Calculated properties

- rhombohedral Sr2CuO2Br in R-3m: hybrid DFT (HSE06) theoretical min. direct gap 4.279 eV
- rhombohedral BaSrAsI in R3m, biaxially strained by +1.6% in the (11-20) plane, cell otherwise fixed: DFT (PBEsol) theoretical min. direct gap 1.304 eV
- rhombohedral ordered Mg0.25Zn0.75O in R-3m, under 4 GPa pressure: hybrid DFT (HSE06) theoretical min. direct gap 3.543 eV; vs measured: Mg0.25Zn0.75O (alloy, P63mc): band gap = 3.83 eV (film, optical absorption)
- tetragonal Zn2SnSiAs4 in I-42m, +1.6% (001) biaxial strain: hybrid DFT (HSE06) theoretical min. direct gap 0.628 eV, strain energy 4.007 meV per atom, mean biaxial stress (tension positive) 1.675 GPa
- double perovskite Ba2ScSbO6, +2.25% (001) biaxial strain: r2SCANh+SOC theoretical min. direct gap 4.910 eV; vs measured: unstrained Ba2ScSbO6 (Fm-3m): band gap = 4.2 eV (powder, diffuse reflectance)
- monoclinic Hg2Zn2Se3Te in Cm, +1.2% (001) biaxial strain: hybrid DFT (HSE06) theoretical min. direct gap 0.705 eV
- antiperovskite Mg3NBi, under 5 GPa pressure: PBEsol+D3(BJ) theoretical min. direct gap 0.948 eV
- chalcopyrite CuGaS2 in I-42d, +1.5% biaxial strain in the (001) plane, other dimensions held: MS-PBEl theoretical min. direct gap 0.857 eV; vs measured: unstrained CuGaS2 (chalcopyrite, I-42d): band gap = 2.4 eV (direct)
- rhombohedral Li4RaSb2 in R-3m, -0.5% (0001) biaxial strain: hybrid DFT (HSE06) theoretical min. direct gap 1.476 eV, strain energy 0.315 meV per atom, mean biaxial stress (tension positive) -0.406 GPa
- trigonal Ca3STe2 in P-3m1: hybrid DFT (HSE06) theoretical min. direct gap 3.227 eV
- monoclinic ordered Sn0.25Ge0.75S in Pm, -2.4% (001) biaxial strain: rVV10 theoretical min. direct gap 0.981 eV; vs measured: Sn0.25Ge0.75S (Pnma): smallest direct gap = 1.43 eV (nanostructure, diffuse reflectance)
- orthorhombic K2Li2SnTe4 in Fmm2, biaxially strained by +3.6% in the (001) plane, cell otherwise fixed: hybrid DFT (HSE06) theoretical min. direct gap 2.061 eV
- tetragonal Pb2In2O5 in P4/mmm: hybrid DFT (HSE06) theoretical min. direct gap 1.919 eV
- trigonal CsPbO6I in P312, under 10 GPa pressure: mBJ theoretical min. direct gap 3.341 eV
- trigonal Sr3Ga3Ge2SbO14 in P321, +1.5% (0001) biaxial strain: hybrid DFT (HSE06) theoretical min. direct gap 5.055 eV
- trigonal Na2CdSTe in P3m1, under +1.12% shear between [1-100] and [0001]: hybrid DFT (HSE06) theoretical min. direct gap 2.181 eV, strain energy 0.134 meV per atom, tangential stress 0.145 GPa
- rhombohedral Ga3AlP3N in R3m: HISS+SOC theoretical min. direct gap 1.304 eV, hole eff. mass (directional harmonic avg.) 0.297 m₀
- orthorhombic GaAlB2Sb4 in Pmm2, +3% (001) biaxial strain: PBE0+SOC theoretical min. direct gap 0.908 eV, strain energy 17.14 meV per atom, mean biaxial stress (tension positive) 3.796 GPa
- Be2CdZn2S5 in R3m: hybrid DFT (HSE06) theoretical min. direct gap 3.243 eV
- orthorhombic AlBN2 in Pmc2_1, +0.5% (001) biaxial strain: DFT (PBEsol) theoretical min. direct gap 4.480 eV
- Ga3AlN4 in P3m1, +1.2% biaxial strain in the (0001) plane: DD-r2SCANH theoretical min. direct gap 4.013 eV; vs measured: Ga3AlN4 (alloy, P63mc): band gap = 3.95 eV (film, 106 nm, 300 K, spectroscopic ellipsometry)
- Sc2AlN3 in Immm, at 2.5 GPa: LDA (VWN) theoretical min. direct gap 1.461 eV
- hexagonal CsNaS in P-6m2: hybrid DFT (HSE06) theoretical min. direct gap 2.863 eV
- NaZnSb in P-6m2: DFT (PBEsol) (remark: doubtful: the gap is so narrow that the bands may be crossed or inverted) theoretical min. direct gap 0.483 eV
- trigonal TiSn2O6 in P-31m: hybrid DFT (HSE06) theoretical min. direct gap 4.204 eV
- Pb3Sn2Se4Te in R3m: hybrid DFT (HSE06) (remark: doubtful: the cell's symmetry or starting geometry may have kept it from a lower structure) theoretical min. direct gap 0.480 eV
- orthorhombic Cd2ZnS2Te in Imm2: DFT (PBEsol) theoretical min. direct gap 0.476 eV
- rhombohedral MgSiO3 in R3c, under 3 GPa pressure: DFT (PBEsol) theoretical min. direct gap 5.691 eV; vs measured: MgSiO3 (enstatite, Pbca) at ambient pressure: band gap = 8.8 eV (300 K, normal-incidence specular reflectance)
- trigonal In2Ga6Se7S in P3m1, +1% (0001) biaxial strain: r2SCAN+D4 theoretical min. direct gap 0.960 eV
- SnPbGe4S2Te4 in Cm, +3% biaxial strain in the (001) plane: DFT (r2SCAN) theoretical min. direct gap 0.739 eV
- rhombohedral Sc2CdO4 in R3m: hybrid DFT (HSE06) theoretical min. direct gap 3.733 eV
- rhombohedral Ga4Al3PAs6 in R3m, -3% strain applied along the [0001] axis: DFT (r2SCAN) theoretical min. direct gap 1.207 eV